Calculated properties

r²SCAN+rVV10 gives KNaTaCl6 [P-31c] a V/N of 28.4 Å³/atom. r²SCAN+U+rVV10 gives K₂CaVCl₆ [Fm3̄m, cubic] a V/N of 26.8 Å³/atom. r²SCAN+U+rVV10 predicts that TlVBr4 [C2/m] has a V/N of 29.6 Å³/atom. r²SCAN+rVV10 gives GdAt₂Cl [C2/m, monoclinic] a V/N of 43.0 Å³/atom. r²SCAN predicts that Ti₄GeSb₇ [Pm, monoclinic] has a V/N of 21.2 Å³/atom. r²SCAN+rVV10 predicts that Ag₂PbZrCl₈ [P1̄, triclinic] has a V/N of 25.9 Å³/atom. r²SCAN+rVV10 gives CsBaScBr₆ [P3̄1c, trigonal] a V/N of 41.0 Å³/atom. r²SCAN gives SrIn₂S₄ [Cmcm, orthorhombic] a V/N of 22.8 Å³/atom. In the lab, SrIn2S4 (Fddd) shows a volume of 25.66 Å³/atom (diffraction). r²SCAN+U predicts that Li₂NiP₂O₇ [P2₁, monoclinic] has a V/N of 11.2 Å³/atom. r²SCAN gives Ir₃Zn₂Si [Cmmm, orthorhombic] a V/N of 13.2 Å³/atom. r²SCAN+rVV10 gives FeVTe₄ [Pmn2₁, orthorhombic] a V/N of 24.9 Å³/atom. r²SCAN+rVV10 gives Cs₂PdSb₂ [Cmcm, orthorhombic] a V/N of 38.4 Å³/atom. r²SCAN+rVV10 predicts that SrCa₅Se₆ [C2/m, monoclinic] has a V/N of 26.6 Å³/atom. r²SCAN gives La₂IrPdAu [P4/nmm, tetragonal] a V/N of 24.2 Å³/atom. r²SCAN predicts that CuInSn₂ [R3m, rhombohedral] has a V/N of 24.3 Å³/atom. r²SCAN gives LiAc₂SbO₆ [C2/m, monoclinic] a V/N of 13.2 Å³/atom.